r²SCAN run on magnesium cadmium zinc oxide MgCdZn3O5 (space group Pna21), (100)-oriented surface finished: E_vac − E_VBM = 5.7 eV
r²SCAN run on Co-Ni-Pt compound Co3Ni3Pt8 (space group C2/m) finished: volume per atom = 14 Å3/atom
r²SCAN run on sodium oxide NaO2 (space group Pnma) finished: volume per atom = 13 Å3/atom [experiment: NaO2 (Pnnm): volume 13.53 Å³/atom (diffraction)]
r2SCAN+U+rVV10 run on FeAsO4 (space group Pnma) finished: elastic shear modulus = 45 GPa, modulus of elasticity = 108 GPa
r²SCAN run on Pa-Co-Sn compound PaCo2Sn (space group Fm-3m) finished: crystal density = 11.14 g/cm^3, decomposition energy (negative if stable) = 75 meV per atom, cohesive energy = 4.99 eV/atom, electronic density of states at the Fermi level N(EF) = 0.47 per eV per atom
r²SCAN run on Al5Dy3O12 garnet finished: ion-clamped dielectric constant (r²SCAN) = 3.41
r²SCAN run on Lu3Cu3AlSi2 (space group Cmc21), (011) surface finished: E_surf = 1.4 J/m2
r2SCAN+rVV10 run on palladium telluride Pd2Te3 (space group R-3m) finished: elastic shear modulus = 28 GPa, modulus of elasticity = 74 GPa
PBEsol run on Ho5Pt3 (space group P4/ncc) finished: elastic shear modulus = 23 GPa, modulus of elasticity = 64 GPa
r²SCAN run on Na3BN2 (space group P21/c) finished: volume per atom = 14 Å3/atom [experiment: volume 13.87 Å³/atom (diffraction)]
r²SCAN run on niobium nitride Nb12N13 (space group I-4m2), (001)-oriented surface, slab: large finished: CO adsorption energy (r2SCAN) = -0.32 eV
HSE06 run on calcium gadolinium gold oxide Ca8Gd15AuO32 (space group C2/m) finished: calculated bandgap = 3.0 eV
r²SCAN run on ZrRhIr2PdAu (space group C2/m) finished: elastic shear modulus = 93 GPa, modulus of elasticity = 244 GPa
r²SCAN run on Mg2FeTi3N6 (space group C2/m) finished: volume per atom = 10 Å3/atom
r2SCAN+rVV10 run on SrCaBi2 (space group P-6m2) finished: net spin moment = 0.0 μB/atom
r²SCAN run on Bi2GeTeO8 (space group I-4) finished: crystal density = 7.88 g/cm^3, decomposition energy (negative if stable) = 104 meV per atom, cohesive energy = 4.09 eV/atom